Simulation summary

chromium copper oxide Cr$_4$Cu$_3$O$_8$ in P$\bar{1}$ by PBE+U => volume 13.5 Å³/atom
Na$_2$Zn$_2$SiSe in P4mm, -3% biaxial strain in the (001) plane by PBEsol => volume 19.6 Å³/atom
cesium lead tin iodide Cs$_2$PbSnI$_6$ in P4/m by PBEsol => volume 46.2 Å³/atom
intermetallic TiVMnRu in P4mm by PET-OMat-S (machine-learned potential) => volume 13.3 Å³/atom
ordered Ge$_{0.5}$Si$_{0.5}$O$_2$ in Cc, -0.8% biaxial strain in the (001) plane by PBE => volume 15.9 Å³/atom
rhombohedral BaTiO3 in R3m, +2.4% biaxial strain in the (0001) plane by LDA => volume 12.9 Å³/atom; vs expt.: unstrained BaTiO3 (R3m): volume = 12.85 Å³/atom (diffraction)
GeSi3 in Pmma by PET-OMAD-S (machine-learned potential) => volume 20.6 Å³/atom
titanium cobalt germanide TiCo$_6$Ge$_6$ in P6/mmm, +1% biaxial strain in the (11-20) plane by MACE-MPA-0 (machine-learned potential) => volume 13.3 Å³/atom
intermetallic W$_4$Mo$_3$ in Fmmm by LAK => volume 16.4 Å³/atom
magnesium tin oxide MgSn$_3$O$_4$ in P4mm, at 1 GPa by rev-vdW-DF2 => volume 17.1 Å³/atom
LaFeO3 in R-3c by SevenNet-l3i5 (machine-learned potential) => volume 12.5 Å³/atom; vs expt.: LaFeO3 (Pnma): volume = 12.11 Å³/atom (diffraction)
cadmium zinc oxide Cd$_5$ZnO$_6$ in P$\bar{3}$m1, at 5 GPa by MACE-MPA-0+D3(BJ) (machine-learned potential) => volume 12.2 Å³/atom
intermetallic Ag$_2$Cu$_2$Al in R3m, +3.6% uniaxial strain along [0001] by PBE => volume 15.4 Å³/atom
ordered Mg$_{0.5}$Zn$_{0.5}$O in P3m1 by PET-OMAD-S+D3(BJ) (machine-learned potential) => volume 11.6 Å³/atom
intermetallic TiMo in Pm$\bar{3}$m by EAM (force field) => volume 16.4 Å³/atom
CdZnAsI in P3m1 by PET-MAD-S 1.6+D3(BJ) (machine-learned potential) => volume 28.8 Å³/atom
lithium niobium oxide LiNbO$_3$ in P2$_1$/c, -0.75% uniaxial strain along [100] by PBEsol => volume 11.9 Å³/atom; vs expt.: unstrained LiNbO3 (R3c): volume = 10.62 Å³/atom (300 K, diffraction)
BaSrCoNiO$_5$ in Pmmm, at 2 GPa by PBE => volume 12.9 Å³/atom
cesium lead tin bromide Cs$_2$PbSnBr$_6$ in P4/m, at 4 GPa by SevenNet-l3i5 (machine-learned potential) => volume 35.2 Å³/atom
tin lead hafnium oxide SnPbHf$_2$O$_6$ in Amm2, +2% biaxial strain in the (010) plane by SevenNet-0 (machine-learned potential) => volume 14.9 Å³/atom
NbPt$_3$S$_6$Se$_2$ in P2/m, at 2 GPa by PBE+D3(BJ) => volume 18.0 Å³/atom
ZrSiO$_4$ in P2$_1$/m by PBEsol => volume 10.7 Å³/atom; vs expt.: ZrSiO4 (I41/amd): volume = 10.88 Å³/atom (diffraction)
intermetallic PtFe in Pm$\bar{3}$m by PBEsol (remark: not the ground state) => volume 13.7 Å³/atom; vs expt.: PtFe (P4/mmm): volume = 13.80 Å³/atom (diffraction)
nickeline (NiAs) in P6$_3$/mmc, -1.6% biaxial strain in the (0001) plane by SevenNet-0 (machine-learned potential) => volume 14.2 Å³/atom; vs expt.: unstrained NiAs (P63/mmc): volume = 14.07 Å³/atom (diffraction)
CdZnSSe in R3m by PBEsol+U => volume 23.1 Å³/atom
Ge4SeS3 in Pm by rev-vdW-DF2 => volume 21.5 Å³/atom
intermetallic TiMoAl$_6$ in C2/m by PBEsol => volume 15.1 Å³/atom
rocksalt YSe by SCAN => volume 23.8 Å³/atom; vs expt.: volume = 23.76 Å³/atom (diffraction)
L21 MnFe$_2$Si by PBEsol => volume 10.5 Å³/atom; vs expt.: volume = 10.92 Å³/atom (diffraction)
molybdenum chromium nitride Mo$_7$CrN$_8$ in P3m1 by PBEsol => volume 9.6 Å³/atom
ordered Sn$_{0.25}$Ge$_{1.75}$Pb in P3m1 by PBEsol => volume 29.3 Å³/atom
Hf3ScTi4Si8 in Pm, +2.4% biaxial strain in the (001) plane by PET-OMat-S (machine-learned potential) => volume 16.8 Å³/atom